{"compound": "TaNb2C2", "space_group": "P4/mbm", "method": "GGA-PBEsol", "average volume per atom [Å³/atom]": 11.9}
{"compound": "tetragonal Zn5CuIr2", "space_group": "I4/mmm, #139", "method": "SG4", "remark": "doubtful: the average over energy may be far from the value at the Fermi level itself, and can even change the other way", "DOS near E_F (about ±0.2 eV) [states/eV per atom]": 0.379}
{"compound": "tetragonal CuPdSr2N", "space_group": "P4/mmm, #123", "method": "GGA-PBEsol", "a [angstrom]": 5.243, "length of lattice vector c [angstrom]": 3.658, "density [g/cm³]": 5.933, "average nearest-neighbour interatomic distance [angstrom]": 2.419}
{"compound": "tetragonal PtSrSi3", "space_group": "I4mm, #107", "method": "PBEsol+SOC", "DOS near E_F (about ±0.2 eV) [states/eV per atom]": 0.294}
{"compound": "hexagonal MgSr5", "space_group": "P-6m2, #187", "method": "HSEsol+SOC", "average volume per atom [Å³/atom]": 50.2}
{"compound": "tetragonal GaIn2YN4", "space_group": "P-42m, #111", "method": "optB86b-vdW", "direction-averaged hole mass m_h (harmonic mean) [mₑ]": 1.189}
{"compound": "trigonal Zn5MgS4Te2", "space_group": "P3m1, #156", "method": "r²SCAN", "formation energy per atom [eV per atom]": -0.83}
{"compound": "tetragonal Ag2Au2La", "space_group": "I4/mmm, #139", "method": "GGA-PBEsol", "remark": "without LO-TO splitting", "maximum zone-center phonon frequency (no LO-TO splitting) [1/cm]": 154}
{"compound": "Sb2AsP9", "space_group": "P1", "method": "rVV10", "formation energy per atom [eV per atom]": 0.10}
{"compound": "monoclinic In3Ga3P5Bi", "space_group": "Cm, #8", "method": "MS-PBEl", "remark": "doubtful: it includes the strain energy of another functional's geometry", "formation energy per atom [eV per atom]": -0.18}
{"compound": "rhombohedral Ni3CoLu2", "space_group": "R-3m, #166", "method": "HSE06", "DOS near E_F (about ±0.2 eV) [states/eV per atom]": 0.351, "near-E_F spin polarization [%]": -6.64, "G_Hill [GPa]": 24.03, "aggregate Young's modulus Y (VRH) [GPa]": 66.44, "elastic tensor component C11 [GPa]": 115.1, "elastic tensor component C12 [GPa]": 57.92}
{"compound": "tetragonal Zn2AgMg", "space_group": "P4/mmm, #123", "method": "r²SCAN", "remark": "doubtful", "ρ_0λ within the basal plane [10⁻¹⁶ Ω m²]": 7.998}
{"compound": "orthorhombic NbV3C2N2", "space_group": "Pmm2, #25", "method": "r²SCAN", "average volume per atom [Å³/atom]": 9.5}
{"compound": "rhombohedral AlScF6", "space_group": "R-3, #148", "method": "HSE06", "remark": "doubtful: it includes the strain energy of another functional's geometry", "energy relative to the composition-weighted average of AlF3 and ScF3 in their R-3c forms [meV per atom]": -8.453}
{"compound": "tetragonal GaCuNi2", "space_group": "I-4m2, #119", "system": "constrained to the Ni2CuAl lattice", "method": "LDA (VWN)", "DOS near E_F (about ±0.2 eV) [states/eV per atom]": 0.538, "average Fermi velocity [10⁵ m/s]": 4.822, "largest local magnetic moment (spin contribution) [Bohr magnetons]": 0.000}
{"compound": "La2PSe", "space_group": "P4/mmm", "method": "LDA (VWN)", "DOS near E_F (about ±0.2 eV) [states/eV per atom]": 0.411, "average Fermi velocity [10⁵ m/s]": 6.274}
{"compound": "cubic InLuFr2I6", "space_group": "Fm-3m, #225", "method": "r2SCAN+D3(BJ)-ATM", "average volume per atom [Å³/atom]": 48.6}
{"compound": "tetragonal CaAuAgGeTe4", "space_group": "I-4, #82", "method": "r2SCAN+D3(BJ)", "theoretical E_gap [eV]": 0.45}
{"compound": "tetragonal Ni2ZrSi2", "space_group": "I4/mmm, #139", "system": "under 5 GPa pressure", "method": "LDA", "DOS near E_F (about ±0.2 eV) [states/eV per atom]": 0.562}
{"compound": "monoclinic Au2InScO6", "space_group": "P2/m, #10", "method": "GGA-PBEsol", "incompressibility [GPa]": 149}
{"compound": "HfTiO4", "space_group": "I41/amd", "method": "LDA", "average volume per atom [Å³/atom]": 11.6}
{"compound": "bcc vanadium metal", "method": "AM05", "average volume per atom [Å³/atom]": 13.0, "measured": "volume 13.73 Å³/atom (diffraction)"}
{"compound": "GeSi8C", "space_group": "R3m", "system": "at 16 GPa", "method": "SG4", "DOS near E_F (about ±0.2 eV) [states/eV per atom]": 0.141}
{"compound": "orthorhombic Al2NiTi", "space_group": "Cmcm, #63", "method": "r²SCAN", "remark": "doubtful: the average over energy may be far from the value at the Fermi level itself, and can even change the other way", "DOS near E_F (about ±0.2 eV) [states/eV per atom]": 0.518}